Computed values

Crystal; Space group; System; Theory; Computed VBM–CBM gap [eV]; expt.
NaBi₂TaO₆; R3; -; mBEEF; 3.6; -
Ba₂TlInBr₅Cl; P1; constrained to the Sr₂TlInBr₅Cl lattice; optB88-vdW; 3.2; -
Ba₂TlAlO₅; Imma; -; SCAN0; 1.4; -
MgAuZn; Pm; -; HISS; 0.0; -
La2InSi2; Immm; -; MS0; 0.0; -
Mo₃N; P-6m2; -; rMS-RPBEl; 0.0; -
cubic zinc sulfide; -; -1% equibiaxial strain in (111); HSEsol; 3.3; unstrained ZnS (zincblende, F-43m): band gap = 3.8 eV (direct)
ZrTiHf₂O₈; Immm; -; DFT-HSE06; 4.2; -
NaAg₃HfS₄; P-43m; -; DFT-HSE06; 2.4; -
SiBiTe₃; R-3; -; DFT (LDA); 0.7; band gap = 0.25 eV (infrared absorption edge)
Rh₄GaAlSn₂; Pmmm; constrained to the Co₄GaAlSn₂ lattice; DFT-HSE06; 0.0; -
Rb₂ZrF₄Cl₂; C2/m; constrained to the Rb₂TiF₄Cl₂ lattice; DFT-PBEsol; 5.1; -
yttrium fluoroselenide (YSeF); P4/nmm; -; rev-vdW-DF2; 1.0; -
HfCoP; P-62m; constrained to the NbCoP lattice; SOGGA; 0.0; -
scandium(III) sulfide (Sc₂S₃); R-3; under 2 GPa; DFT-PBEsol; 1.2; Sc2S3 (Fddd) at ambient pressure: band gap = 2.53 eV (powder, diffuse reflection spectroscopy)
HfScZnGa; F-43m; -; DFT (LDA); 0.0; -